DFT results

crystal & symmetry & system & theory & remark & result & experiment \\
\hline
TiPtAl & P6$_3$/mmc, hexagonal & - & PET-MAD-S 1.6 (machine-learned potential) & - & mean atomic volume 15 Å³/atom & - \\
beta-cristobalite silicon(IV) oxide & Fd$\bar{3}$m, cubic & - & Tersoff (force field) & - & mean atomic volume 18 Å³/atom & volume = 15.04 Å³/atom (diffraction) \\
Mn$_2$GeIn & P4/mmm, tetragonal & - & PBEsol+DMFT & - & largest lasting magnetic moment of any d shell in the paramagnetic regime 2.062 μ_B; maximum equal-time d-shell moment 2.692 μ_B & - \\
GaAl$_2$P$_2$As & P3m1, trigonal & - & r2SCAN & - & mean atomic volume 21 Å³/atom & - \\
Ta$_5$MoSi$_2$ & P$\bar{4}$m2, tetragonal & - & PBEsol & doubtful & RI at 589 nm 3.697; extinction coefficient at 589 nm 3.094; extinction coefficient at 193 nm 2.499 & - \\
HfTa$_4$C$_3$N & Cm, monoclinic & -0.5% strain applied along the [100] axis & PBEsol & - & near-Fermi-level density of states (DOS, window half-width ≈ 0.2 eV) 0.426 states/eV per atom; strain energy per atom 0.397 meV/atom; longitudinal stress in uniaxial tension (+) or compression (−) -2.013 GPa & - \\
Y$_4$N$_3$ & R$\bar{3}$m, rhombohedral & at 16 gigapascals & PBEsol & doubtful: the average over energy may be far from the value at the Fermi level itself, and can even change the other way & near-Fermi-level density of states (DOS, window half-width ≈ 0.2 eV) 0.220 states/eV per atom & - \\
NbVS$_4$ & C2/m, monoclinic & - & PBEsol+DMFT & - & largest lasting magnetic moment of any d shell in the paramagnetic regime 0.782 μ_B; maximum equal-time d-shell moment 1.906 μ_B; quasiparticle mass renormalization 1.590 & - \\
Mg$_2$In$_2$O$_5$ & P6$_3$/mmc, hexagonal & - & SCAN & doubtful & m$_h$* (harmonic average over directions) 3.429 m_0 & - \\
AlInSe$_3$ & R3m, rhombohedral & - & vdW-DF & - & computed band gap 1.1 eV & - \\
CoNi3PbGe & P3m1 & - & LDA & - & near-Fermi-level density of states (DOS, window half-width ≈ 0.2 eV) 0.868 states/eV per atom; highest spin moment of any atom 0.000 μ_B & - \\
CdSc$_2$O$_4$ & Fd$\bar{3}$m, cubic & at 4 gigapascals & HSE06 & - & Poisson's ratio from the Hill-averaged bulk and shear moduli 0.341; polycrystalline longitudinal elastic wave velocity v$_l$ 7.176 km/s; S-wave velocity of the polycrystalline material 3.526 km/s; Debye temperature from elastic constants 504.2 K & - \\
WTi$_5$Al$_2$ & P$\bar{4}$m2, tetragonal & - & PBEsol & - & mean atomic volume 16 Å³/atom & - \\
Ba$_2$SrSn$_2$O$_7$ & I4/mmm, tetragonal & at 5 gigapascals & MS2 & - & effective mass of electrons 0.36 m_0 & - \\
Mn2Cd5Ga & Pbam & - & PBEsol & - & near-Fermi-level density of states (DOS, window half-width ≈ 0.4 eV) 0.509 states/eV per atom; spin polarization near the Fermi level -37.42 %; Voigt–Reuss–Hill shear modulus 31.79 GPa; VRH Young's modulus 84.06 GPa; highest spin moment of any atom 3.416 μ_B; Poisson's ratio from the Hill-averaged bulk and shear moduli 0.322 & - \\
Mg$_4$AuCu$_2$Al & C2/m, monoclinic & - & PBEsol & - & near-Fermi-level density of states (DOS, window half-width ≈ 0.2 eV) 0.286 states/eV per atom; Voigt–Reuss–Hill shear modulus 24.00 GPa; VRH Young's modulus 64.81 GPa; Poisson's ratio from the Hill-averaged bulk and shear moduli 0.350; polycrystalline longitudinal elastic wave velocity v$_l$ 4.307 km/s; S-wave velocity of the polycrystalline material 2.069 km/s & - \\
AgCuAl$_2$S$_4$ & I$\bar{4}$2m, tetragonal & - & LDA & - & effective mass of electrons 0.21 m_0 & - \\
MgCdHg$_2$Te$_4$ & I$\bar{4}$2m, tetragonal & - & PBEsol & - & elastic constant C$_{33}$ 50.08 GPa; elastic constant C$_{44}$ 18.51 GPa; Poisson's ratio from the Hill-averaged bulk and shear moduli 0.352; polycrystalline longitudinal elastic wave velocity v$_l$ 3.014 km/s; S-wave velocity of the polycrystalline material 1.442 km/s; Debye temperature from elastic constants 148.7 K & - \\
Pb$_6$SnSTe$_6$ & R3m, rhombohedral & - & PET-OMAD-S (machine-learned potential) & - & wavenumber of the lowest-lying optical phonon at the Brillouin zone centre (negative if imaginary) 23.44 1/cm & - \\
MgHfF$_6$ & P$\bar{3}$1c, trigonal & - & MN12-SX & - & computed direct band gap 10.32 eV; median energy of optical excitations 16.36 eV & - \\
ordered Ga$_{0.4}$Al$_{0.6}$As & Cm, monoclinic & - & PET-OMAD-S (machine-learned potential) & - & Debye temperature from elastic constants 338.8 K & - \\
Rb$_5$RhSO$_2$ & P4/mmm, tetragonal & - & r2SCAN & doubtful & m$_h$* (harmonic average over directions) 3.560 m_0 & - \\
Gd$_2$Cu$_2$S$_5$ & P4$_2$/m, tetragonal & - & HSEsol & - & computed band gap 0.0 eV & - \\
Sc$_3$CoIn & P6$_3$/mmc, hexagonal & -1.6% strain applied along the [1$\bar{1}$00] axis & r2SCAN & - & near-Fermi-level density of states (DOS, window half-width ≈ 0.2 eV) 0.867 states/eV per atom; strain energy per atom 1.407 meV/atom; longitudinal stress in uniaxial tension (+) or compression (−) -1.323 GPa & - \\